## TlBiS2 (space group R3m)
GW (G₀W₀@HSE06) results
calculated bandgap: 1.39 eV
observed: TlBiS2 (R-3m): band gap 0.4 eV

## ordered InSbTe$_{1.5}$Se$_{1.5}$ (space group Pm, #6)
r2SCAN+D3(BJ) results
calculated bandgap: 0.40 eV

## Ag2AuIn (space group P4/mmm)
r²SCAN results
remark: without LO-TO splitting
highest phonon wavenumber at q = 0 (without LO–TO splitting): 144 cm^-1

## ordered Si$_{0.5}$Ge$_{0.5}$ (space group Fmmm, #69), biaxial ε$_∥$ = -1%, (001) plane
r²SCAN results
lattice parameter a: 3.877 Å
lattice parameter b: 9.401 Å
lattice parameter c: 9.777 Å
density: 3.755 g/cm³
mean nearest-neighbour distance: 2.376 Å
shortest center-to-vertex distance in the Si coordination polyhedron: 2.337 Å

## Al$_2$CuNiPt$_2$Ti$_2$ (space group P$\bar{4}$m2, #115), uniaxial strain ε = -3% along [001]
SG4 results
DOS within ~0.2 eV of E$_F$: 0.634 states/eV per atom
strain energy per atom: 1.484 meV per atom
longitudinal stress in uniaxial tension (+) or compression (−): -1.154 GPa

## CuCsSe (space group Cmcm, #63), uniaxial strain ε = +2.4% along [100]
r²SCAN results
remark: without LO-TO splitting
highest phonon wavenumber at q = 0 (without LO–TO splitting): 333 cm^-1

## PtAs2 (space group Pa-3)
LDA results
atomic volume: 17.5 Å^3/atom
observed: volume 17.70 Å³/atom (diffraction)

## SrN$_3$F (space group P2$_1$/m, #11)
HSE06 results
calculated bandgap: 5.70 eV

## Mg2CdZnSe4 (space group P-4m2)
PBEsol+U results
calculated bandgap: 1.58 eV

## beta-ZrSi (space group Cmcm, #63)
LDA results
atomic volume: 16.9 Å^3/atom
observed: volume 17.49 Å³/atom (diffraction)

## SrRbCsS$_2$O$_8$ (space group R3m, #160), fixed CsRbSrSe$_2$O$_8$ cell
HSE06 results
calculated bandgap: 7.10 eV

## NiRhW$_6$ (space group Pm$\bar{3}$, #200)
LDA results
DOS within ~0.2 eV of E$_F$: 1.081 states/eV per atom